First-principles data

tetragonal Zr2TcH6 (space group I4/mmm, #139) by DFT (r2SCAN) -> volume 8 Å³ per atom
orthorhombic CsNaPdH2 (space group Cmcm, #63) by DFT (r2SCAN) -> volume 21 Å³ per atom
hexagonal MoB (space group P-6m2, #187) by DFT (r2SCAN) -> volume 11 Å³ per atom [experiment: MoB (I41/amd): volume = 10.23 Å³/atom (diffraction)]
tetragonal NaTl2Cl3 (space group I4/mmm, #139) by r2SCAN+rVV10 -> volume 29 Å³ per atom
hexagonal ScPt2Sn (space group P63/mmc, #194) by DFT (r2SCAN) -> volume 19 Å³ per atom [experiment: ScPt2Sn (Fm-3m): volume = 17.28 Å³/atom (diffraction)]
Fe2MnSb (space group Fm-3m) by DFT (r2SCAN) -> volume 14 Å³ per atom
cubic LiAg2Al (space group Fm-3m, #225) by DFT-PBE -> volume 16 Å³ per atom [experiment: volume = 15.74 Å³/atom (diffraction)]
monoclinic Na3TiCl6 (space group P21/c, #14) by DFT-PBE -> volume 24 Å³ per atom
GdPdZn (space group P-62m) by DFT (r2SCAN) -> volume 20 Å³ per atom
monoclinic NH3Br (space group Cm, #8) by r2SCAN+D4 -> volume 17 Å³ per atom
monoclinic Cs3PO4 (space group Cc, #9) by DFT-PBE -> volume 23 Å³ per atom
monoclinic MnZr2Cl6 (space group C2/m, #12) by r2SCAN+U -> volume 24 Å³ per atom
P2Se2S (space group Cmc21) by HSE06+D3 -> volume 24 Å³ per atom
CsNa2FeAs2 (space group C2/m) by DFT (r2SCAN) -> volume 28 Å³ per atom
tetragonal Ba2RuO3(BO3) (space group P4bm, #100) by DFT (r2SCAN) -> volume 13 Å³ per atom
cubic perovskite AgMgF3 (space group Pm-3m) by DFT (r2SCAN) -> volume 12 Å³ per atom
orthorhombic Cs2Hg3S4 (space group Ibam, #72) by r2SCAN+rVV10 -> volume 29 Å³ per atom [experiment: volume = 29.19 Å³/atom (293 K, diffraction)]
rhombohedral LiBeAs (space group R3m, #160) by DFT (r2SCAN) -> volume 14 Å³ per atom [experiment: LiBeAs (P4/nmm): volume = 14.57 Å³/atom (diffraction)]
ScB3C (space group Pbam) by DFT (r2SCAN) -> volume 10 Å³ per atom
NiTaO4 (space group P2) by DFT (r2SCAN) -> volume 10 Å³ per atom
Ba2CuGe2O7 (space group P-421m) by DFT (r2SCAN) -> volume 16 Å³ per atom
cubic NaAg2RhF6 (space group Fm-3m, #225) by DFT (r2SCAN) -> volume 14 Å³ per atom
monoclinic FeH(OH)F2·H2O (space group C2/m, #12) by r2SCAN+rVV10 -> volume 9 Å³ per atom
wurtz-stannite Cu2MnSiS4 by DFT-PBE -> volume 19 Å³ per atom
KAu4Ga4 (space group I422) by DFT (r2SCAN) -> volume 21 Å³ per atom
D88 Zr5Si3 by DFT-PBEsol -> volume 19 Å³ per atom [experiment: volume = 18.71 Å³/atom (diffraction)]
trigonal Sr2H3I (space group P-3m1, #164) by DFT (r2SCAN) -> volume 20 Å³ per atom
Rb2MnCl5 (space group Cmcm) by r2SCAN+U+rVV10 -> volume 29 Å³ per atom
rhombohedral TlCl3 (space group R-3c, #167) by DFT (r2SCAN) -> volume 27 Å³ per atom
trigonal PbAs2O6 (space group P-31m, #162) by hybrid DFT (HSE06) -> volume 13 Å³ per atom
tetragonal Pb2XeI2F2 (space group I4/mmm, #139) by r2SCAN+rVV10 -> volume 31 Å³ per atom
orthorhombic NbAsTe (space group Immm, #71) by r2SCAN+rVV10 -> volume 21 Å³ per atom